Relaxed structures from a DFT study of Sr on Ti's site in Pb2ZrTiO6 (R3m)

They can include metastable forms and reference structures, such as a clean host or a free molecule. Learned potentials proposed many of the starting structures, and made any amorphous part.

A periodic cell (36 O, 12 Pb, 1 Sr, 5 Ti and 6 Zr atoms), relaxed in HSE06 with forces of up to 0.18 eV/Å left:
60
Lattice="5.7339 -6.621 -4.7477 -2.867 8.2762 -4.7477 5.7339 6.621 4.7477" pbc="T T T"
O 1.739 2.861 -7.955
Sr 2.99 1.662 -6.278
O 7.031 5.526 -5.378
O 4.443 0.201 -5.271
O 2.682 3.722 -5.319
O 1.179 5.874 -5.1
O 4.251 6.049 -5.12
Pb 2.916 -1.659 -4.766
Pb 0.226 3.376 -4.834
Pb 5.923 3.383 -4.758
Zr 8.671 5.023 -3.92
Zr 5.796 -0.02 -3.759
Zr 2.9 4.99 -3.818
O 8.038 6.7 -3.166
O -0.791 8.236 -2.977
O 7.211 3.915 -2.858
O 1.771 9.331 -2.902
O 4.313 -1.063 -2.845
O 7.395 -0.829 -2.812
O 5.567 1.674 -2.751
O 1.459 3.854 -2.836
O 4.438 4.159 -2.82
O -1.087 4.809 -2.797
O 4.382 8.79 -2.777
O 2.252 6.677 -2.725
Pb 5.645 -3.276 -2.544
Pb 3.015 1.63 -2.441
Pb 8.613 1.683 -2.431
Pb 5.759 6.629 -2.45
Pb 0.15 6.493 -2.168
Ti 8.538 -1.695 -1.461
Ti 2.855 -1.638 -1.458
Ti 0.118 3.243 -1.453
Ti 5.736 3.346 -1.457
Ti 2.891 8.331 -1.418
O 3.115 0.114 -0.725
O 9.901 2.806 -0.667
O 8.811 -0.014 -0.552
O 6.692 7.625 -0.566
O 4.138 12.585 -0.636
O 1.279 2.269 -0.455
O 7.063 2.354 -0.507
O 4.227 2.582 -0.539
O 0.472 4.911 -0.545
O 5.799 4.909 -0.512
O 1.257 7.684 -0.53
O 3.98 7.241 -0.45
O 2.958 9.878 -0.431
Pb 5.682 0.044 -0.063
Pb 2.935 4.911 -0.015
Zr 2.951 1.565 0.895
Zr 8.541 1.681 0.89
Zr 5.706 6.678 0.908
O 4.312 5.51 1.947
O 7.286 5.921 1.862
O 5.425 8.44 1.929
O 2.564 3.222 1.98
O 8.497 3.387 1.959
Pb 5.683 3.453 2.228
Pb 5.542 6.581 4.522

A periodic cell (36 O, 12 Pb, 1 Sr, 5 Ti and 6 Zr atoms, charge +2), relaxed in DD-RSH-CAM with forces of up to 0.22 eV/Å left:
60
Lattice="5.7339 -6.621 -4.7477 -2.867 8.2762 -4.7477 5.7339 6.621 4.7477" pbc="T T T"
Sr 2.954 1.646 -6.201
O 7.101 5.56 -5.397
O 4.448 0.233 -5.258
O 4.274 5.962 -5.32
O 2.707 3.636 -5.179
O 5.927 -1.882 -5.103
O 1.414 6.023 -5.128
Pb 3.209 -1.741 -4.789
Pb 0.141 3.158 -4.846
Pb 5.709 3.699 -4.739
Zr 5.805 0.108 -3.804
Zr 2.744 5.033 -3.833
O 7.214 8.576 -3.279
O 7.125 7.179 -3.227
O -1.267 8.693 -3.213
O 7.321 -0.906 -2.883
O 7.15 4.068 -2.89
O 4.581 4.711 -2.871
O 4.387 -1.047 -2.808
O 5.577 1.849 -2.809
O 2.787 6.854 -2.831
O 1.727 9.253 -2.848
O 1.349 4.089 -2.729
O -1.417 4.373 -2.665
O 4.6 8.678 -2.747
Pb 5.876 -3.067 -2.462
Pb 8.843 1.683 -2.455
Pb 3.047 1.636 -2.376
Pb 0.001 6.459 -2.446
Pb 5.31 6.652 -2.14
Ti 2.918 -1.711 -1.502
Ti 8.6 -1.56 -1.507
Ti 5.873 3.327 -1.452
Ti 2.717 8.247 -1.483
Ti 0.093 3.313 -1.435
O 3.073 0.085 -0.737
O 8.604 0.063 -0.721
O 1.432 2.296 -0.62
O 4.293 2.652 -0.637
O 5.821 5.009 -0.578
O 6.621 7.6 -0.56
O 10.025 2.49 -0.504
O 4.039 7.199 -0.498
O 1.369 7.553 -0.535
O 3.067 9.884 -0.494
Pb 0.336 0.108 -0.366
O 7.109 2.475 -0.428
O 4.285 12.615 -0.427
Pb 5.7 -0.129 -0.095
Pb 2.846 4.922 -0.016
Zr 2.93 11.414 0.715
Zr 2.98 1.632 0.849
Zr 8.565 1.646 0.833
Zr 5.805 6.555 0.957
O 2.765 3.325 1.863
O 4.287 5.558 1.906
O 7.334 5.76 1.937
O 5.515 8.361 1.902
O 8.674 3.248 2.076
Pb 5.578 3.419 2.223

A periodic cell (36 O, 12 Pb, 1 Sr, 5 Ti and 6 Zr atoms, charge +1, net moment 1 μB), relaxed in DD-RSH-CAM with forces of up to 0.15 eV/Å left:
60
Lattice="5.7339 -6.621 -4.7477 -2.867 8.2762 -4.7477 5.7339 6.621 4.7477" pbc="T T T"
Sr 3.079 1.706 -6.147
O 4.499 0.204 -5.275
O 7.148 5.679 -5.304
O 2.497 3.657 -5.222
O 4.349 5.825 -5.228
O 1.454 6.047 -5.176
O 5.939 -1.906 -5.085
Pb 3.226 -1.698 -4.858
Pb 0.194 3.107 -4.867
Pb 2.834 8.196 -4.765
Pb 5.76 3.629 -4.709
Zr 5.862 0.049 -3.824
Zr 2.792 4.971 -3.805
O 7.443 7.726 -3.371
O -1.281 8.675 -3.24
O 7.227 8.974 -3.076
O 4.367 4.129 -2.855
O 7.067 4.16 -2.902
O 1.655 9.14 -2.879
O 4.364 -1.044 -2.843
O 7.303 -0.995 -2.798
O 5.639 1.756 -2.839
O 1.274 4.111 -2.763
O 2.851 6.776 -2.815
O 4.388 8.932 -2.783
O -1.473 4.385 -2.623
Pb 0.061 6.452 -2.471
Pb 5.734 -3.055 -2.411
Pb 8.888 1.649 -2.443
Pb 3.113 1.653 -2.432
Pb 5.414 6.606 -2.339
Ti 2.922 -1.722 -1.513
Ti 5.757 3.352 -1.505
Ti 2.825 8.203 -1.467
Ti 8.594 -1.552 -1.432
Ti 0.093 3.293 -1.424
O 2.991 0.07 -0.762
O 8.565 0.055 -0.607
O 1.45 2.32 -0.622
O 4.299 2.501 -0.628
Pb 0.475 0.032 -0.518
O 7.081 2.525 -0.507
O 9.986 2.526 -0.535
O 5.638 4.908 -0.501
O 4.116 7.32 -0.485
O 1.438 7.437 -0.538
O 6.773 7.543 -0.53
O 2.927 9.873 -0.483
O 4.329 12.615 -0.366
Pb 2.882 4.941 0.026
Zr 2.955 11.399 0.691
Zr 2.954 1.606 0.837
Zr 8.403 1.771 0.798
Zr 5.798 6.551 0.887
O 2.969 3.321 1.878
O 5.53 8.343 1.916
O 4.234 5.657 1.954
O 7.266 5.732 1.961
O 8.711 3.299 2.076
Pb 5.408 3.387 2.181

A periodic cell (36 O, 12 Pb, 1 Sr, 5 Ti and 6 Zr atoms), relaxed in DD-RSH-CAM:
60
Lattice="5.7339 -6.621 -4.7477 -2.867 8.2762 -4.7477 5.7339 6.621 4.7477" pbc="T T T"
O 4.37 2.308 -7.99
Sr 3.029 1.794 -6.166
O 7.059 5.656 -5.329
O 4.277 5.837 -5.264
O 4.422 0.32 -5.186
O 2.36 3.721 -5.218
O 5.822 -1.862 -5.099
O 1.395 6.116 -5.131
Pb 0.107 3.207 -4.867
Pb 3.203 -1.59 -4.802
Pb 5.817 3.621 -4.776
Zr 8.659 4.889 -3.909
Zr 5.852 0.103 -3.806
Zr 2.821 5.019 -3.821
O 7.497 7.79 -3.369
O 8.267 6.664 -2.951
O 7.025 4.043 -2.918
O 4.34 4.096 -2.883
O 1.634 9.19 -2.919
O 4.387 -1.06 -2.82
O 7.279 -0.963 -2.815
O 5.624 1.731 -2.752
O 2.764 6.825 -2.81
O 1.246 4.233 -2.74
O 4.466 8.962 -2.7
Pb 5.717 -3.021 -2.482
Pb 8.968 1.615 -2.514
Pb 3.033 1.694 -2.43
Pb 0.115 6.584 -2.404
Pb 5.567 6.744 -2.448
Ti 2.889 -1.684 -1.502
Ti 8.571 -1.563 -1.458
Ti 0.089 3.356 -1.465
Ti 5.727 3.395 -1.533
Ti 2.864 8.267 -1.467
O 3.013 0.099 -0.755
O 1.476 2.416 -0.673
O 4.257 2.577 -0.653
O 8.536 0.026 -0.564
O 1.369 7.496 -0.572
O 6.694 7.614 -0.574
O 5.617 4.944 -0.514
O 2.802 9.971 -0.549
O 4.284 12.522 -0.516
Pb 0.289 0.172 -0.387
O 10.081 2.351 -0.444
O 7.058 2.571 -0.43
O 4.041 7.409 -0.404
Pb 5.569 -0.084 -0.086
Pb 2.955 4.995 0.009
Zr 8.392 1.783 0.719
Zr 2.957 1.726 0.823
Zr 5.816 6.561 0.867
O 7.349 5.752 1.848
O 2.928 3.418 1.863
O 5.571 8.363 1.9
O 4.209 5.778 1.957
O 8.749 3.271 2.052
O 4.247 10.806 2.116
Pb 5.579 3.331 2.349

A periodic cell (36 O, 12 Pb, 1 Sr, 5 Ti and 6 Zr atoms, charge -1, net moment 1 μB), relaxed in DD-RSH-CAM with forces of up to 0.15 eV/Å left:
60
Lattice="5.7339 -6.621 -4.7477 -2.867 8.2762 -4.7477 5.7339 6.621 4.7477" pbc="T T T"
O 3.267 0.082 -7.905
O 3.927 3.099 -7.867
Sr 2.893 1.72 -6.19
O 2.514 3.821 -5.361
O 5.74 -1.798 -5.258
O 4.633 0.601 -5.264
O 7.223 5.89 -5.317
O 4.409 5.743 -5.238
O 1.455 6.169 -5.181
Pb 0.047 3.427 -4.763
Pb 2.877 -1.549 -4.722
Pb 5.895 3.335 -4.665
Pb 2.798 8.299 -4.713
Zr 8.665 4.955 -3.905
Zr 5.757 -0.001 -3.796
Zr 2.924 5.04 -3.814
O 6.928 8.683 -3.111
O 5.931 1.745 -2.859
O 1.299 4.203 -2.907
O 7.034 4.237 -2.854
O 4.107 9.242 -2.851
O 3.302 -3.296 -2.808
O 7.075 -1.282 -2.827
O 4.132 -0.758 -2.812
O 4.303 3.95 -2.849
O 2.954 6.806 -2.819
O 1.324 8.921 -2.845
Pb 5.707 -3.204 -2.379
Pb 2.85 1.731 -2.41
Pb 8.708 1.664 -2.421
Pb 0.065 6.535 -2.376
Pb 5.755 6.681 -2.426
Ti 8.615 -1.663 -1.476
Ti 0.023 3.314 -1.5
Ti 5.726 3.317 -1.451
Ti 2.891 -1.592 -1.443
Ti 2.882 8.226 -1.436
O 8.412 0.022 -0.69
O 1.595 2.61 -0.735
O 2.627 0.021 -0.573
O 4.342 2.291 -0.629
O 10.121 2.356 -0.597
O 4.335 7.532 -0.563
O 2.684 9.908 -0.552
O 4.448 12.156 -0.643
O 7.2 2.616 -0.543
O 7.032 6.929 -0.537
O 5.447 4.784 -0.444
O 1.612 7.309 -0.437
Pb 11.414 0.044 -0.065
Pb 2.888 4.963 -0.031
Zr 8.547 1.676 0.842
Zr 2.874 1.72 0.85
Zr 5.717 6.578 0.927
O 3.126 3.422 1.856
O 7.16 5.497 1.886
O 4.012 5.896 1.864
O 5.855 8.321 1.867
O 4.371 10.617 1.888
Pb 5.734 3.267 2.316

A periodic cell (36 O, 12 Pb, 1 Sr, 5 Ti and 6 Zr atoms, charge -2), relaxed in DD-RSH-CAM:
60
Lattice="5.7339 -6.621 -4.7477 -2.867 8.2762 -4.7477 5.7339 6.621 4.7477" pbc="T T T"
O 3.171 0.016 -7.852
O 4.068 2.781 -7.866
Sr 2.882 1.65 -6.144
O 5.741 -1.711 -5.29
O 4.823 0.88 -5.275
O 2.613 3.744 -5.312
O 4.337 5.842 -5.291
O 7.194 5.837 -5.331
O 1.378 6.058 -5.188
Pb 5.864 3.15 -4.711
Pb 0.066 3.474 -4.719
Pb 2.824 8.244 -4.721
Pb 8.593 8.267 -4.744
Zr 8.612 4.895 -3.881
Zr 5.718 -0.092 -3.811
Zr 2.942 4.99 -3.818
O 6.97 8.757 -3.054
O 7.268 -0.97 -2.869
O 5.974 1.705 -2.874
O 4.36 3.942 -2.868
O 1.324 4.204 -2.885
O 2.948 6.785 -2.854
O 1.385 8.932 -2.854
O 4.117 9.169 -2.891
O 4.129 -0.814 -2.844
O 7.056 4.174 -2.813
Pb 5.808 -3.311 -2.422
Pb 8.492 1.554 -2.426
Pb 2.789 1.67 -2.357
Pb 0.064 6.567 -2.389
Pb 5.773 6.679 -2.414
Ti 2.884 -1.656 -1.471
Ti 8.604 -1.668 -1.492
Ti -0.029 3.3 -1.481
Ti 5.7 3.318 -1.477
Ti 2.903 8.224 -1.47
O 8.464 0.032 -0.662
O 1.533 2.595 -0.687
O 2.678 0.02 -0.63
O 4.325 2.3 -0.65
O 7.203 2.571 -0.575
O 4.371 7.504 -0.591
O 2.744 9.895 -0.566
O 4.374 12.205 -0.634
O 10.115 2.431 -0.545
O 5.503 4.765 -0.456
O 7.013 6.902 -0.537
O 1.679 7.315 -0.483
Pb 8.45 4.911 0.036
Pb 2.85 4.997 -0.002
Zr 8.543 1.662 0.85
Zr 2.897 1.689 0.851
Zr 5.687 6.627 0.929
O 2.925 3.408 1.88
O 8.729 3.369 1.907
O 7.137 5.55 1.878
O 4.118 5.791 1.876
O 5.868 8.366 1.881
O 4.399 10.635 1.878
Pb 5.772 3.328 2.356

A periodic cell (36 O, 12 Pb, 1 Sr, 5 Ti and 6 Zr atoms, charge +2), relaxed in DD-RSH-CAM with forces of up to 0.16 eV/Å left:
60
Lattice="5.7339 -6.621 -4.7477 -2.867 8.2762 -4.7477 5.7339 6.621 4.7477" pbc="T T T"
O 4.422 2.246 -7.774
Sr 2.923 1.528 -6.08
O 7.023 5.519 -5.401
O 2.709 3.698 -5.257
O 4.198 -0.277 -5.188
O 4.276 6.038 -5.202
O 1.251 5.935 -5.104
Pb 0.171 3.425 -4.917
Pb 5.872 3.421 -4.818
Pb 2.802 8.149 -4.796
Pb 8.572 8.25 -4.728
Pb 2.918 -1.796 -4.534
Zr 8.714 4.908 -3.932
Zr 5.783 -0.058 -3.791
Zr 2.949 4.996 -3.804
O 8.188 6.577 -3.077
O 7.293 9.368 -3.091
O 1.756 -0.627 -3.005
O 7.177 3.806 -2.953
O 4.39 -1.159 -2.756
O 7.466 -0.661 -2.839
O 5.473 1.67 -2.774
O 1.409 3.969 -2.827
O -1.219 4.302 -2.834
O 4.539 4.278 -2.832
O 2.575 6.782 -2.839
O 1.599 9.248 -2.833
O 4.326 8.864 -2.748
Pb 5.658 -3.449 -2.534
Pb 8.61 1.689 -2.48
Pb 0.078 6.469 -2.495
Pb 5.792 6.671 -2.476
Pb 2.983 1.742 -2.403
Ti 0.124 3.295 -1.554
Ti 5.876 3.377 -1.556
Ti 2.702 8.224 -1.488
Ti 2.915 -1.572 -1.423
Ti 8.568 -1.65 -1.42
O 3.131 0.181 -0.673
O 8.801 0.008 -0.565
O 1.313 2.324 -0.575
O 7.024 2.301 -0.601
O 6.529 4.923 -0.572
O 4.241 12.582 -0.588
O 9.844 3.133 -0.49
O 4.122 3.152 -0.507
O 0.833 4.943 -0.452
O 1.171 7.694 -0.536
O 6.437 7.755 -0.532
O 2.98 9.791 -0.523
O 3.821 6.795 -0.429
Pb 2.891 4.946 0.191
Zr 8.453 1.59 0.867
Zr 2.869 1.665 0.864
Zr 5.748 6.679 0.962
O 2.592 3.468 1.818
O 4.35 5.421 1.804
O 8.396 3.452 1.857
O 5.482 8.338 2.076
Pb 5.674 3.297 2.279

A periodic cell (36 O, 12 Pb, 1 Sr, 5 Ti and 6 Zr atoms), relaxed in DD-RSH-CAM with forces of up to 0.14 eV/Å left:
60
Lattice="5.7339 -6.621 -4.7477 -2.867 8.2762 -4.7477 5.7339 6.621 4.7477" pbc="T T T"
O 1.68 2.842 -7.933
Sr 2.991 1.653 -6.283
O 7.049 5.56 -5.399
O 4.488 0.221 -5.274
O 2.669 3.687 -5.255
O 1.238 5.852 -5.226
O 4.262 5.997 -5.135
Pb 2.923 -1.648 -4.753
Pb 0.257 3.349 -4.791
Pb 5.96 3.386 -4.73
Zr 8.68 5.033 -3.931
Zr 5.806 -0.015 -3.752
Zr 2.921 4.98 -3.799
O 8.05 6.707 -3.184
O 4.283 -1.02 -2.866
O 7.195 3.954 -2.862
O -0.77 8.249 -2.949
O 1.764 9.304 -2.899
O 7.372 -0.875 -2.809
O 5.607 1.689 -2.778
O 1.436 3.89 -2.832
O 4.433 4.139 -2.807
O -1.09 4.85 -2.816
O 2.217 6.671 -2.773
O 4.35 8.817 -2.794
Pb 5.533 -3.25 -2.43
Pb 3.028 1.622 -2.401
Pb 8.636 1.724 -2.384
Pb 5.762 6.628 -2.409
Pb 0.149 6.494 -2.154
Ti 8.521 -1.702 -1.475
Ti 2.837 -1.625 -1.481
Ti 5.735 3.343 -1.463
Ti 0.151 3.24 -1.444
Ti 2.873 8.341 -1.407
O 3.088 0.084 -0.714
O 9.935 2.776 -0.695
O 4.154 12.563 -0.652
O 8.789 -0.02 -0.563
O 4.262 2.532 -0.552
O 0.449 4.912 -0.563
O 6.707 7.583 -0.551
O 1.331 2.289 -0.485
O 7.097 2.376 -0.539
O 5.778 4.898 -0.517
O 4.005 7.267 -0.486
O 1.285 7.646 -0.537
O 2.911 9.88 -0.432
Pb 11.202 -0.037 -0.195
Pb 5.675 0.04 -0.011
Pb 2.911 4.893 0.02
Zr 2.949 1.555 0.899
Zr 8.509 1.691 0.897
Zr 5.691 6.679 0.912
O 7.267 5.886 1.845
O 2.639 3.241 1.947
O 8.523 3.417 1.913
O 4.288 5.531 1.936
O 5.478 8.447 1.916
Pb 5.648 3.489 2.244

A periodic cell (36 O, 12 Pb, 6 Ti and 6 Zr atoms), relaxed in DD-RSH-CAM with forces of up to 0.13 eV/Å left:
60
Lattice="5.7339 -6.621 -4.7477 -2.867 8.2762 -4.7477 5.7339 6.621 4.7477" pbc="T T T"
O 4.218 2.391 -7.608
Ti 2.892 1.69 -6.224
O 5.718 -1.668 -5.328
O 4.278 0.815 -5.32
O 2.845 3.281 -5.303
O 1.445 5.795 -5.335
O 4.323 5.781 -5.313
O 7.16 5.765 -5.325
Pb 2.993 -1.628 -4.723
Pb 0.012 3.298 -4.72
Pb 5.719 3.371 -4.717
Pb 2.816 8.299 -4.726
Pb 8.532 8.284 -4.709
Zr 5.818 0.028 -3.852
Zr 2.857 4.983 -3.856
Zr 8.609 4.968 -3.858
O 4.294 -0.906 -2.903
O 7.269 -0.927 -2.859
O 5.679 1.748 -2.858
O 1.325 4.074 -2.878
O 4.344 4.067 -2.883
O 7.062 4.085 -2.872
O 2.821 6.724 -2.879
O 8.549 6.699 -2.886
O 4.222 9.035 -2.868
O 7.227 9.028 -2.885
O 1.509 9.07 -2.895
Pb 5.658 -3.169 -2.4
Pb 3.034 1.7 -2.406
Pb 8.834 1.715 -2.414
Pb 0.027 6.704 -2.391
Pb 5.823 6.673 -2.385
Pb 2.723 11.524 -2.405
Ti 2.817 -1.656 -1.469
Ti 8.592 -1.632 -1.473
Ti 0.063 3.339 -1.476
Ti 5.801 3.315 -1.473
Ti 2.908 8.265 -1.481
O 2.923 -0.017 -0.57
O 8.659 -0.034 -0.56
O 1.434 2.495 -0.56
O 4.318 2.486 -0.577
O 7.161 2.492 -0.551
O 10.061 2.473 -0.563
O 5.713 4.957 -0.566
O 1.434 7.444 -0.588
O 7.161 7.445 -0.573
O 4.284 7.453 -0.564
O 2.858 9.915 -0.586
O 4.335 12.416 -0.533
Pb 2.992 4.955 0.018
Zr 2.828 1.651 0.879
Zr 8.584 1.675 0.894
Zr 5.81 6.597 0.905
O 2.951 3.394 1.855
O 8.662 3.403 1.881
O 4.247 5.745 1.87
O 7.304 5.737 1.898
O 5.673 8.354 1.868
O 4.342 10.66 1.875
